Computed values

At the vdW-DF3-opt1 level, ZnAlNO (space group Pmc2_1) shows a calculated band-gap energy of 1.95 eV.
According to DD-r2SCANH, HfTi2S6 (space group C2/m) has a calculated band-gap energy of 0.89 eV.
At the HSE06 level, CdPb4S5 (space group Immm) shows a calculated band-gap energy of 1.06 eV.
According to r2SCAN, K2TiTeO6 (space group Fm-3m) has a calculated band-gap energy of 1.97 eV.
At the DD-r2SCANH level, CaAl2SnO6 (space group R3) shows a calculated band-gap energy of 5.74 eV.
At the HSE06 level, Sc2ZrN3 (space group P-3m1) shows a calculated band-gap energy of 0.00 eV.
At the HSE06 level, ZrAuPb (space group P-6m2) (on the lattice of ZrAuGa) shows a calculated band-gap energy of 0.00 eV.
Experimentally, TaGeSi (phase not stated) has a band gap of 0 eV (metallic, no gap). According to HSE06, TaGeSi (space group F222) has a calculated band-gap energy of 0.00 eV.
At the HSE06 level, ordered Mg0.75Zn0.25Te (space group P-43m) (+4.5% (111) biaxial strain, out-of-plane dimension fixed) shows a calculated band-gap energy of 2.28 eV.
Measurements on H2 (P63/mmc) at ambient pressure find a band gap of 14.5 eV (vacuum-ultraviolet absorption). According to SCAN+rVV10, hydrogen (space group Pa-3) (4 GPa) has a calculated band-gap energy of 8.62 eV.
According to HSE06, Ca2Rh3As (space group R-3m) (-0.5% (0001) biaxial strain) has a calculated band-gap energy of 0.00 eV.
According to HSE06, SrCd2N2 (space group P-3m1) has a calculated band-gap energy of 0.48 eV.